Crystal & System & observed & Method & Remark & Result \\
\hline
indium(III) nitride & - & volume 15.39 Å³/atom (diffraction) & DFT (r2SCAN) & - & cell volume per atom 16 Å^3/atom \\
AgC$_{12}$ & free-standing 2D crystal & - & DFT-PBE & doubtful & vacuum work function 4.0 eV \\